Simulation summary

Within DFT (r2SCAN), ordered Mg₀.₅Hg₀.₅S [R3m] (remark: without LO-TO splitting) is found to have a top optical phonon of 332 cm⁻¹.
Ag2CdGeTe4 [I-42m] was studied in DFT-PBEsol (remark: without LO-TO splitting), where its top optical phonon equals 217 cm⁻¹.
L12-ordered Ni₃Co (+2.4% isotropic strain within the (001) plane) was studied in hybrid DFT (HSE06) (remark: doubtful: the cells may be in different spin or electronic states, so their differences needn't come from the stated change; without LO-TO splitting), where its top optical phonon equals 302 cm⁻¹.
MoTiCN [P2/m] was studied in DFT-PBEsol (remark: without LO-TO splitting), where its top optical phonon equals 685 cm⁻¹.
Within DFT-PBEsol, CaRhAl₄Si₂ [P4/mmm] (remark: without LO-TO splitting) is found to have a top optical phonon of 453 cm⁻¹.
Experiment gives unstrained ZnTe (zinc blende, F-43m) a highest zone-centre phonon of 177 cm⁻¹ (single crystal, 300 K, off-resonance Raman). ZnTe [F-43m] (+4.5% shear strain between [001] and [110]) was studied in DFT (r2SCAN) (remark: without LO-TO splitting), where its top optical phonon equals 180 cm⁻¹.
Within MACE-MPA-0 (machine-learned potential), ordered YGa₁.₅Al₁.₅ [Pmmm] (remark: without LO-TO splitting) is found to have a top optical phonon of 259 cm⁻¹.
Within DFT-PBEsol, Cs₂KBr₃ [P-3m1] (remark: without LO-TO splitting) is found to have a top optical phonon of 124 cm⁻¹.
Within DFT-PBEsol, HfNiAs [P6₃/mmc] (remark: without LO-TO splitting) is found to have a top optical phonon of 345 cm⁻¹.
Within DFT-PBEsol, Mg₂Cd₂STe₃ [Cm] (P = 1 GPa) (remark: without LO-TO splitting) is found to have a top optical phonon of 307 cm⁻¹.
Within PET-OMat-S (machine-learned potential), Pb5S4Se [C2/m] (remark: without LO-TO splitting) is found to have a top optical phonon of 206 cm⁻¹.
Within PET-OMat-S (machine-learned potential), Al₅N₂As₃ [I-4m2] (remark: without LO-TO splitting) is found to have a top optical phonon of 559 cm⁻¹.
Within PET-OMat-S (machine-learned potential), Cd₃Zn₂SeTe₄ [R3m] (remark: without LO-TO splitting) is found to have a top optical phonon of 183 cm⁻¹.
Within DFT-PBEsol, NbAu [P4/mmm] (remark: without LO-TO splitting) is found to have a top optical phonon of 183 cm⁻¹.
stannous chloride [C2/m] (+2.4% isotropic strain within the (100) plane) was studied in r²SCAN+rVV10 (remark: without LO-TO splitting), where its top optical phonon equals 242 cm⁻¹.
Within DFT-PBEsol, Ti₃W₂ [R-3m] (remark: without LO-TO splitting) is found to have a top optical phonon of 251 cm⁻¹.
Within hybrid DFT (HSE06), InGa₂AlP₄ [P3m1] (fixed InGa₂AlAs₄ cell) (remark: without LO-TO splitting) is found to have a top optical phonon of 397 cm⁻¹.
La6N4SeS [C2/m] was studied in MACE-MPA-0 (machine-learned potential) (remark: without LO-TO splitting), where its top optical phonon equals 317 cm⁻¹.
Within PET-OMat-S (machine-learned potential), BaAg₂Se₂ [I4₁/amd] (remark: without LO-TO splitting) is found to have a top optical phonon of 234 cm⁻¹.
BeCd₂ZnTe₄ [R3m] was studied in DFT (r2SCAN) (remark: without LO-TO splitting), where its top optical phonon equals 463 cm⁻¹.
LiSe₈ [C2] was studied in DFT-PBEsol (remark: without LO-TO splitting), where its top optical phonon equals 310 cm⁻¹.
Within hybrid DFT (HSE06), Hf₄N₃O [Cmmm] (remark: without LO-TO splitting) is found to have a top optical phonon of 655 cm⁻¹.
In experiments on unstrained ZnGeAs2 (I-42d), the highest zone-centre phonon is 276 cm⁻¹ (room-temperature micro-Raman). chalcopyrite zinc germanium arsenide (uniaxial [100] strain of -2%) was studied in hybrid DFT (HSE06) (remark: without LO-TO splitting), where its top optical phonon equals 280 cm⁻¹.
Within PET-OMat-S (machine-learned potential), Ti₂AlSiGe [Imm2] (fixed Hf₂AlSiGe cell) (remark: without LO-TO splitting) is found to have a top optical phonon of 386 cm⁻¹.